According to r2SCAN, PtCaTeO6 in P312, No. 149 has a bulk modulus of 115 GPa.
At the r2SCAN level, HgMg2Te3 in Cc, No. 9 shows a bulk modulus of 38 GPa.
According to r²SCAN+rVV10, OsTaB in Pmma, No. 51 has a bulk modulus of 335 GPa.
At the r2SCAN level, zircon-type ScVO4 in I41/amd shows a bulk modulus of 165 GPa. Measurements on ScVO4 (I41/amd) find a bulk modulus of 178 GPa (zircon, 300 K, high-pressure powder XRD).
At the r2SCAN level, PbBa3N in P6_3/mmc, No. 194 shows a bulk modulus of 23 GPa.
According to r2SCAN, RbAlSiO4 in Pna21 has a bulk modulus of 49 GPa.
According to r²SCAN+rVV10, Al2Ba3O6 in I4/mmm, No. 139 has a bulk modulus of 117 GPa.
At the r2SCAN level, eta-Sn4Au in Ccce, No. 68 shows a bulk modulus of 61 GPa.
According to r²SCAN+rVV10, FeSrTeO6 in C2, No. 5 has a bulk modulus of 105 GPa.
According to r2SCAN, SmPdSn in Pnma has a bulk modulus of 95 GPa.
According to r2SCAN, LaIr3Ge2 in P6/mmm has a bulk modulus of 194 GPa.
According to r2SCAN, CuNbSi in Pnma, No. 62 has a bulk modulus of 194 GPa.